Computed values

Sn₅S₂Te₃ (C2/m, No. 12) (at the lattice parameters of Ge₅S₂Te₃) was studied in HSE, where its calculated bandgap equals 0.00 eV. Within HSE, Ir₂CuZn (P4mm, No. 99) (uniaxially strained by +1.5% along [100]) is found to have a calculated bandgap of 0.00 eV. LiLaTe₂ (P3m1, No. 156) (at the lattice parameters of LiYTe₂) was studied in LDA (VWN), where its calculated bandgap equals 1.09 eV. Within HSE, alpha′-Ag3In (Pm-3m) (+1% uniaxial strain along [111]) is found to have a calculated bandgap of 0.00 eV. MgHfN₂ (I4₁/amd, No. 141) was studied in HSE, where its calculated bandgap equals 1.78 eV. Within LDA, LaNiBi (F-43m) (+2.4% shear strain between [001] and [110]) is found to have a calculated bandgap of 0.37 eV. Lu₂PbI₂ (R3̄m, No. 166) ((0001) plane strained biaxially by -0.75%) was studied in HSE06+D3(BJ), where its calculated bandgap equals 0.24 eV. CaRhN (P4/mmm) was studied in rev-vdW-DF2, where its calculated bandgap equals 0.00 eV. Within optB86b-vdW, Bi3AsSe3Te3 (R3m) is found to have a calculated bandgap of 0.40 eV. Within GGA-PBEsol, ZrAl₂Ga (I4/mmm, No. 139) (at the lattice parameters of ZrAl₂Si) is found to have a calculated bandgap of 0.00 eV. LaBiAl₂O₆ (Imm2, No. 44) was studied in RS-DDH+SOC, where its calculated bandgap equals 4.68 eV. Within LDA+SOC, Ti4WRu3 (P4/mmm) (on the lattice of Ti4WCo3) is found to have a calculated bandgap of 0.00 eV. TiTaMnPt (F4̄3m, No. 216) was studied in GW (G0W0@PBE), where its calculated bandgap equals 0.00 eV. Within LAK, In₂Al₂As₃Sb (R3m, No. 160) (uniaxially strained by +1% along [11̄00]) is found to have a calculated bandgap of 0.22 eV. WNb₂CN₂ (Amm2, No. 38) was studied in GGA-PBEsol, where its calculated bandgap equals 0.00 eV. Within HSE, Ba₂PdCuSb₂ (P6̄m2, No. 187) is found to have a calculated bandgap of 0.00 eV. Within HSE12s, La₄Ag₂O (I4/mmm, No. 139) (at the lattice parameters of La₄Cu₂O) is found to have a calculated bandgap of 0.00 eV. Within HSE, tungsten(III) fluoride (WF₃) (C2/m, No. 12) is found to have a calculated bandgap of 1.06 eV. Within HSE06+D3(BJ), La2Y2TeSe3At4 (Cm) is found to have a calculated bandgap of 2.42 eV. MgY₃N (Pm3̄m, No. 221) ((001) plane strained biaxially by +1.5%) was studied in HSE, where its calculated bandgap equals 0.00 eV. Within HSE, Cd₃BiClI₂ (Pm, No. 6) is found to have a calculated bandgap of 0.65 eV. Mg3ZnSe4 (Cmmm) was studied in HSE, where its calculated bandgap equals 1.26 eV. Within HISS, Hg2PbSSe2 (P3m1) is found to have a calculated bandgap of 0.93 eV. MgSn₂Se₂Te (P3m1, No. 156) was studied in HSE (remark: doubtful), where its calculated bandgap equals 0.22 eV. dilithium peroxide (LiO) (P4₂/mnm, No. 136) (at 6 gigapascals) was studied in RS-DDH, where its calculated bandgap equals 7.75 eV. When LiO (P63/mmc) at ambient pressure is measured, the optical gap is 3.0 eV (powder, 295 K, UV/Vis diffuse reflectance). BaMgO₂ (P3₁21, No. 152) was studied in vdW-DF-cx, where its calculated bandgap equals 3.31 eV. HfZrTiS₆ (P3m1, No. 156) was studied in HISS, where its calculated bandgap equals 1.52 eV. Within PBEsol+DMFT, CaRuZn (Imma) is found to have a calculated bandgap of 0.00 eV. SrZnNCl (Cm, No. 8) was studied in HISS, where its calculated bandgap equals 3.26 eV. Within sX-LDA, GeSi₃ (P4̄m2, No. 115) ((001) plane strained biaxially by +1.5%) is found to have a calculated bandgap of 0.53 eV. AuNi₂Sn (P4/mmm, No. 123) was studied in r²SCAN, where its calculated bandgap equals 0.00 eV. RhCu₂Al₂ (Cm, No. 8) (at the lattice parameters of AgCu₂Al₂) was studied in GGA-PBEsol, where its calculated bandgap equals 0.00 eV.